Calculated properties

| crystal | symmetry | case | theory | remark | ionization potential [eV] | expt. |
|---|---|---|---|---|---|---|
| ordered W0.5Mo0.5S2 | Pmmn, orthorhombic | two-dimensional (2D) nanosheet, 3 layers thick | PBE+D3(BJ) | - | 5.24 | - |
| LuScAlN3 | Imm2, orthorhombic | (010) face, 9.0 Å slab | r2SCAN | - | 3.64 | - |
| ScAlN2 | P3m1 | (11-20) surface, 8.3 Å film | PBEsol | - | 4.34 | - |
| In2Te2S | Cm, monoclinic | (010) face, 8.5 Å slab | PBE | - | 5.46 | - |
| ZrSeS2 | - | Hf(Zr) (next to 4 S and 4 Se) in a sheet, substituted fraction x = 1/8 | WC | doubtful | 5.65 | - |
| LaCuNCl | R3m, rhombohedral | (11-20) face, 8.0 Å slab | PBE | - | 3.54 | - |
| ordered Sc0.5In0.5N | P4/mmm, tetragonal | (110) face, 9.1 Å slab | PBEsol | - | 3.89 | - |
| LiAlS2 | P3m1, trigonal | (11-20) face, 7.5 Å slab | HSE06@PBE | - | 6.89 | - |
| ordered Ge0.25Si0.75 | P3m1, trigonal | (11-20) face, slab thickness 15.6 Å, H-passivated | PBE0@PBE | - | 5.09 | - |
| ScCu2GaO4 | P-3m1 | (11-20) surface, 7.7 Å film | r2SCAN+D3(BJ) | - | 4.31 | - |
| WS2 | - | S(W)^0 in a sheet, 36 atoms per supercell | HSE06 | - | 5.59 | - |
| LiLaSb2 | P4/nmm, tetragonal | (100) face, 6.5 Å slab | PBEsol | - | 3.31 | - |
| AgGaO2 | P3m1 | (11-20) surface, 9.6 Å film | revPBE | doubtful: the cells may differ in a second way, such as a distortion that only some of them made, so their differences needn't come from the stated change | 5.86 | - |
| PbBr2 | - | sheet | PBEsol | - | 6.92 | - |
| BAs | - | Si(B) in a sheet, substituted fraction x = 1/16 | HSEsol | doubtful: the step to a band edge, which was taken from another method's bands, may not hold here | 5.39 | - |
| zinc-blende ZnS | F-43m | (110) surface, 9.5 Å film | PBE0@PBE | - | 7.23 | ionisation energy = 7.5 eV ((110) face, photoemission) |
| In2AlN3 | - | (100)-cut slab, slab thickness of about 10 Å, indexed in the ordered cell, In atoms nearest the surface replaced with Sb | PBE | - | 4.97 | - |
| beta-ZrNCl | - | two-dimensional (2D) nanosheet, number of layers: 1 | PBE+D3(BJ) | - | 6.67 | - |
| GeS | - | sheet | LDA+SOC | - | 5.19 | - |
| polar orthorhombic ZrO2 | - | (100) face, 10.5 Å slab | optB88-vdW | - | 7.31 | - |
| 1T-HfS2 | P-3m1 | sheet, 4 layers | LDA | - | 6.47 | - |
| marcasite-type RuSb2 | - | (010) face, 16.7 Å slab | HSE06 | doubtful: the step to a band edge, which was taken from another method's bands, may not hold here | 4.92 | - |
| CuBiOTe | P4/nmm, tetragonal | (100) face, 8.1 Å slab | LDA | - | 4.14 | - |
| InGaAlAs3 | Imm2, orthorhombic | (010) face, 8.3 Å slab | HSE06@PBE | - | 5.37 | - |
| Al2Ga4Se5S | - | sheet | PBE | doubtful | 5.98 | - |
| BaBrI | - | neutral I vacancy in a sheet, 36-atom cell | PBE+D3(BJ) | doubtful | 3.71 | - |
| ordered Mg0.5Zn0.5Se | P3m1, trigonal | (11-20) face, 8.2 Å slab | PBE | - | 6.02 | - |
| AgInAsI | R3m, rhombohedral | (11-20) face, 8.6 Å slab | LDA | - | 5.48 | - |
| Al4InGaTe3Se3 | - | sheet | revPBE | - | 5.16 | - |
| Ga2AlPAs2 | P3m1, trigonal | (11-20) face, 10.0 Å slab | SCAN | - | 5.43 | - |
| Li2VO2F | C2/m, monoclinic | (110) face, 7.9 Å slab | PBE | - | 3.25 | - |
| Mo2SeSTe2 | - | sheet | PBE+SOC | doubtful | 4.58 | - |